Compound, Symmetry, Case, observed, Functional, Vacuum work function [eV]
B2 FeCo(110) slab, Pm-3m, d_slab = 11.9 Å, -, PBEsol, 5.00
tetragonal Ga4Sr(100) slab, I4/mmm, d_slab = 4.4 Å, -, PBEsol, 3.91
trigonal SnSTe, P3m1, "sheet, 2-layer slab", -, r2SCAN+rVV10, 5.05
hexagonal WO3(11-20) slab, P6/mmm, d_slab = 5.0 Å, "WO3 (phase not stated): work function = 6.7 eV (approximate, oxide layer formed on WSe2)", r2SCAN, 5.90
L12 MnPt3(111) slab, -, d_slab = 6.8 Å, -, PBE, 5.23
Co2Si-type Ni2Ge(001) slab, -, d_slab = 7.3 Å, -, PBE, 4.57
monoclinic AlMo2Li3O6(100) slab, C2/m, d_slab = 4.5 Å, -, PBE, 3.88
tetragonal SnZnCo2(110) slab, P4/mmm, d_slab = 6.4 Å, -, RPBE, 4.43
6R-TaS2, R3m, "sheet, 1-layer-thick film", TaS2 (P63/mmc): work function = 5.6 eV, PBE, 5.08
delafossite InAgO2(10-10) slab, R-3m, d_slab = 4.8 Å, -, PBE, 5.53
rhombohedral GeSb2Te4(10-11) slab, R-3m, d_slab = 7.6 Å, -, PBEsol, 4.56
rock salt TaC(110) slab, Fm-3m, d_slab = 4.7 Å, TaC (Fm-3m): work function = 3.8 eV, r2SCAN+D3(BJ), 4.14
VSi2, -, "(0001) film, about 8 Å thick", -, PBEsol, 4.20
orthorhombic NiPdGe2(100) slab, Pmn2_1, d_slab = 14.3 Å, -, PBE, 4.53
orthorhombic Ga2Zr(010) slab, Cmmm, d_slab = 13.0 Å, -, LDA, 4.17
orthorhombic Ir3Li(100) slab, Imm2, d_slab = 6.7 Å, -, PBEsol, 4.48